First-principles data

compound & symmetry & case & method & remark & result & experiment \\
\hline
Sr₂TiRuO₆ (strontium titanium ruthenium oxide) & I4/m, #87 & - & DFT (r2SCAN) & - & N(E) within ~0.2 eV of EF 0.217 states/eV per atom; spin polarization near EF -100 %; largest on-site spin moment 1.445 μ_B & - \\
cubic ZrC & - & at p = 20 GPa & DFT (PBE) & - & N(E) within ~0.2 eV of EF 0.145 states/eV per atom & - \\
MoTaAs₂I₂ & Cm, #8 & +2% [010] uniaxial strain, lateral dimensions fixed & PBE+D3(BJ) & doubtful & N(E) within ~0.2 eV of EF 0.381 states/eV per atom & - \\
IrO2 & P42/mnm & -1.5% biaxial strain in the (001) plane & DFT (LDA) & - & N(E) within ~0.2 eV of EF 0.428 states/eV per atom; strain energy per atom 7.647 meV atom⁻¹; average in-plane stress (σxx + σyy)/2 (tensile > 0) -8.363 GPa & - \\
intermetallic MgAgInSn & F4̄3m, #216 & - & DFT (r2SCAN) & - & N(E) within ~0.2 eV of EF 0.347 states/eV per atom; Fermi velocity averaged over the Fermi surface 9.213 10⁵ m/s & - \\
AuAg3 & Cmmm & +2.4% shear strain between [010] and [100] & AM05 & - & N(E) within ~0.2 eV of EF 0.282 states/eV per atom; strain energy per atom 1.238 meV atom⁻¹; shear stress component 1.034 GPa & - \\
ZrTiSi2 & P21/m & - & DFT (PBEsol) & - & N(E) within ~0.2 eV of EF 0.312 states/eV per atom & - \\
ThCr2Si2-type LuIr2Si2 & I4/mmm & - & SCAN & - & N(E) within ~0.2 eV of EF 0.291 states/eV per atom & - \\
intermetallic NbCoCu & Imma, #74 & (001) in-plane biaxial strain of +1.6%, no out-of-plane cell relaxation & DFT (PBEsol) & - & N(E) within ~0.2 eV of EF 1.297 states/eV per atom; spin polarization near EF 7.63 %; largest on-site spin moment 0.330 μ_B; strain energy per atom 9.415 meV atom⁻¹; average in-plane stress (σxx + σyy)/2 (tensile > 0) 7.173 GPa & - \\
intermetallic Ni₂AuSn & Cmcm, #63 & -2.4% strain applied along the [100] axis & DFT (PBEsol) & - & N(E) within ~0.2 eV of EF 0.538 states/eV per atom; strain energy per atom 0.885 meV atom⁻¹; uniaxial stress σ (positive in tension) -0.512 GPa & - \\
TiSnS4 & - & sheet & DFT (LDA) & - & N(E) within ~0.2 eV of EF 0.162 states/eV per atom & - \\
intermetallic SrHf₇ & Pmm2, #25 & - & BLYP & - & N(E) within ~0.2 eV of EF 0.948 states/eV per atom & - \\
PtNi₃Si₄ (platinum nickel silicide) & Pm, #6 & applied [100]–[010] shear of +3.38% & DFT (LDA) & - & N(E) within ~0.2 eV of EF 0.273 states/eV per atom; strain energy per atom 5.620 meV atom⁻¹; shear stress component 4.301 GPa & - \\
intermetallic PdInSn₂ & P3̄m1, #164 & -1.2% biaxial strain parallel to (101̄0) & revPBE & - & N(E) within ~0.2 eV of EF 0.392 states/eV per atom; Fermi velocity averaged over the Fermi surface 7.522 10⁵ m/s & - \\
purple plague (Al₂Au) & - & +0.5% strain applied along the [111] axis & DFT (PBEsol) & - & N(E) within ~0.2 eV of EF 0.305 states/eV per atom; Fermi velocity averaged over the Fermi surface 10.88 10⁵ m/s; strain energy per atom 0.209 meV atom⁻¹; uniaxial stress σ (positive in tension) 0.730 GPa & - \\
Al₄Se₃Te₃ & P2/m, #10 & -1.5% biaxial strain parallel to (001) & PBE+D3(BJ) & - & N(E) within ~0.2 eV of EF 0.182 states/eV per atom; strain energy per atom 3.628 meV atom⁻¹; average in-plane stress (σxx + σyy)/2 (tensile > 0) -1.714 GPa & - \\
B2 CoAl & Pm-3m & - & r2SCAN+rVV10 & - & N(E) within ~0.2 eV of EF 0.395 states/eV per atom; Fermi velocity averaged over the Fermi surface 3.177 10⁵ m/s; GH 136.2 GPa; Hill Young's modulus EH 333.8 GPa; C11 337.6 GPa; C12 134.6 GPa & Young's modulus 300 GPa \\
B₃AlP₂Sb₂ & Amm2, #38 & - & LAK & - & N(E) within ~0.2 eV of EF 0.142 states/eV per atom & - \\
C54-TiSi₂ & - & at p = 4 GPa & DFT (r2SCAN) & - & N(E) within ~0.2 eV of EF 0.333 states/eV per atom & - \\
Ni₂GeSi & P2₁/m, #11 & -1.6% biaxial strain parallel to (100) & DFT (LDA) & - & N(E) within ~0.2 eV of EF 0.280 states/eV per atom & - \\
intermetallic Ir₃Al & Pm3̄m, #221 & using the Ir₃In cell parameters & MS2 & - & N(E) within ~0.2 eV of EF 1.149 states/eV per atom; Fermi velocity averaged over the Fermi surface 3.048 10⁵ m/s & - \\
Sn₂Cd₂S₃Te & Pmmm, #47 & - & DFT (r2SCAN) & - & N(E) within ~0.2 eV of EF 0.155 states/eV per atom & - \\
intermetallic Au₃In & Pmmn, #59 & - & DFT (PBEsol) & - & N(E) within ~0.2 eV of EF 0.313 states/eV per atom & - \\
intermetallic AgAl & P6̄m2, #187 & - & r2SCAN+D3(BJ) & - & N(E) within ~0.2 eV of EF 0.216 states/eV per atom; Fermi velocity averaged over the Fermi surface 10.01 10⁵ m/s & - \\
LaO (lanthanum oxide) & Fm3̄m, #225 & - & DFT (LDA) & - & N(E) within ~0.2 eV of EF 0.502 states/eV per atom; Fermi velocity averaged over the Fermi surface 6.969 10⁵ m/s & - \\
Ta₂PdS₆ (tantalum palladium sulfide) & C2/m, #12 & - & vdW-DF-cx & - & N(E) within ~0.2 eV of EF 0.144 states/eV per atom & - \\
Ba₂FeMoSe₆ (barium iron molybdenum selenide) & I4/m, #87 & - & AM05 & doubtful: the average over energy may be far from the value at the Fermi level itself, and can even change the other way & N(E) within ~0.2 eV of EF 0.533 states/eV per atom & - \\
AuBe5-type Cu₅Lu & - & (001) in-plane biaxial strain of +2%, no out-of-plane cell relaxation & DFT (LDA) & - & N(E) within ~0.2 eV of EF 0.555 states/eV per atom & - \\
SbAs & R3m, #160 & applied [112̄0]–[0001] shear of +4.5% & WC & - & N(E) within ~0.2 eV of EF 0.105 states/eV per atom & - \\
TaTi2PdSi4 & Pmmm & - & MS2 & - & N(E) within ~0.2 eV of EF 0.685 states/eV per atom & - \\
intermetallic MoNi & P4/mmm, #123 & - & DFT (LDA) & - & N(E) within ~0.2 eV of EF 1.075 states/eV per atom; largest on-site spin moment 0.000 μ_B & - \\
B2 RuAl & Pm-3m & - & DFT (PBE) & - & N(E) within ~0.2 eV of EF 0.804 states/eV per atom; GH 107.4 GPa; Hill Young's modulus EH 273.6 GPa; C11 317.2 GPa; C12 144.1 GPa; C44 124.0 GPa & shear modulus 106 GPa (polycrystal, experimental column of Table 8), Young's modulus 267 GPa (B2) \\